Calculated properties

Compound  Space group  Method  Volume [Å³ per atom]  observed
rhombohedral MgZnTeSe  R3m, rhombohedral  r2SCAN+rVV10  27  -
orthorhombic LiSiON  Pca21, orthorhombic  r²SCAN  10  -
tetragonal LaMnSbO  P4/nmm, tetragonal  r²SCAN  22  -
rhombohedral PbSnTeSe  R3m, rhombohedral  r2SCAN+rVV10  30  -
monoclinic Ti2NbC2  C2/c, monoclinic  r²SCAN  13  -
hexagonal Ba3Pb2Si3O11  P-6, hexagonal  r²SCAN  17  -
tetragonal Nb5Ni4P4  I4/m, tetragonal  r2SCAN+rVV10  13  -
IrAlSi6  R-3m  r²SCAN  19  -
cubic Y3SnN4  Pm-3m, cubic  r²SCAN  14  -
monoclinic La2Sc3S6  C2/m, monoclinic  r2SCAN+rVV10  22  -
rhombohedral ZrTi3N3  R3m, rhombohedral  r²SCAN  12  -
triclinic RhIr3S6  P-1, triclinic  HSE  16  -
CsNbB2O6  Pmn21  r²SCAN  15  volume 14.58 Å³/atom (diffraction)
NdDyBiO4Br  P4mm  r²SCAN  18  -
wurtzite GeSi  -  r2SCAN+rVV10  21  -
monoclinic Si3O6I  C2/m, monoclinic  r²SCAN  20  -
monoclinic Cu3GeO4  P2/m, monoclinic  r2SCANh  11  -
monoclinic BaAcC4  C2/m, monoclinic  r²SCAN  21  -
orthorhombic Cs4PbFeO6  Amm2, orthorhombic  r2SCAN+U  21  -
SiO(SO3)  I-4  r2SCAN+rVV10  14  -
orthorhombic Li5Sc2TaSb16O32  C222, orthorhombic  r2SCAN+rVV10  15  -
tetragonal Sc4Ru3In  P4/mmm, tetragonal  r²SCAN  18  -
orthorhombic HoNbO3  Pma2, orthorhombic  r2SCAN+U  13  -
tetragonal WBe2  I4/mmm, tetragonal  r²SCAN  11  -